| Crystal | Space group | Functional | Static dielectric constant | measured |
|---|---|---|---|---|
| α-Na3AlF6 | - | DFT-LDA | 6 | static permittivity 6 (bulk value) |
| 1T-ZrS2 | - | HSEsol | 28 | static permittivity 34.5 (CdI2 type, in the basal plane, 298 K, from oscillator fit to reflectance, infrared reflectance) |
| columbite-type MgNb2O6 | - | r2SCANh | 21 | static permittivity 21.7 (powder, microwave dielectric measurement) |
| 3C-SiC | F-43m | HSEsol | 10 | static permittivity 9.6 (3C, 298 K) |